Calculated properties

## MnSi2O5 [C2/c]
PBE+U results
enthalpy of formation: -2.87 eV atom⁻¹

## trigonal C6Si5Sn [P3m1, No. 156]
PET-OMat-S (machine-learned potential) results
V/N: 11.4 Å³/atom

## hexagonal Al5Au4Cu [P-6m2, No. 187]
MACE-MPA-0 (machine-learned potential) results
remark: doubtful: it relaxed to a cell whose proportions differ from the given one's by over 8%; without LO-TO splitting
highest optical phonon frequency at Γ: 306 1/cm

## monoclinic Br5ClRb6 [C2/m, No. 12], +1% biaxial strain in the (100) plane
DFT-r2SCAN results
a-axis lattice constant: 11.53 Å
unit cell dimension b: 8.279 Å
lattice parameter c: 9.246 Å
density ρ: 3.759 g/cm³
average distance from each atom to its closest neighbor: 3.537 Å
minimum first-shell coordination distance d_min of Rb: 3.533 Å

## KCl [Fm-3m], at 3 GPa
HSE06@PBE results
calculated minimum direct energy gap: 6.992 eV
expt.: KCl (rocksalt, Fm-3m) at ambient pressure: band gap = 8.4 eV

## hexagonal ordered In0.5Ga0.5N [P63mc, No. 186], at 2 GPa
HSE06@PBE results
calculated band-gap energy: 1.33 eV
expt.: In0.5Ga0.5N (alloy, wurtzite, P63mc): band gap = 1.75 eV (film, 295 K, optical absorption)

## cubic ordered AlSb0.75As0.25 [P-43m, No. 215]
DFT-PBEsol results
CBM effective mass: 0.17 mₑ

## Rb2GeSe3 [C2/m], -2.4% uniaxial strain along [001], other dimensions held
DFT-PBEsol results
orientationally averaged effective hole mass (harmonic average): 1.379 mₑ
strain energy Es: 2.261 meV per atom
longitudinal stress in uniaxial tension (+) or compression (−): -0.735 GPa

## cubic ordered Mg0.5Cd0.5Ga2O4 [F-43m, No. 216]
SevenNet-l3i5 (machine-learned potential) results
V/N: 11.4 Å³/atom

## monoclinic ordered ZnSn0.5Ge0.5N2 [Pc, No. 7]
PET-OMat-S+D3(BJ) (machine-learned potential) results
VRH shear modulus G: 79.59 GPa
Young's modulus (Voigt–Reuss–Hill average): 203.7 GPa

## wurtzite magnesium oxide [P63mc, No. 186], at 1.5 GPa
rigid-ion Morse (force field) results
V/N: 11.2 Å³/atom
expt.: MgO (Fm-3m) at ambient pressure: volume = 9.35 Å³/atom (300 K, diffraction)

## trigonal Cd5HgSe6 [P-3m1, No. 164]
DFT (LDA) results
V/N: 22.0 Å³/atom

## trigonal ordered In0.75Ga0.25Te0.25Se0.75 [P3m1, No. 156], -2% uniaxial strain along [0001]
PBE+D3(BJ) results
remark: doubtful: the gap is so narrow that the bands may be inverted
CBM effective mass: 0.05 mₑ

## cubic Co12HoMn16 [I-43m, No. 217]
DFT-PBE results
a-axis lattice constant: 8.725 Å

## monoclinic copper(II) fluoride, -3% uniaxial strain along [001]
DFT-r2SCAN results
remark: not the ground state
magnetic moment per atom: 0.33 μB/atom

## rhombohedral ordered PbSe0.2Te0.8 [R-3m, No. 166], -1.5% uniaxial strain along [11-20]
DFT (LDA) results
remark: doubtful: the gap is so narrow that the bands may be inverted
orientationally averaged effective hole mass (harmonic average): 0.073 mₑ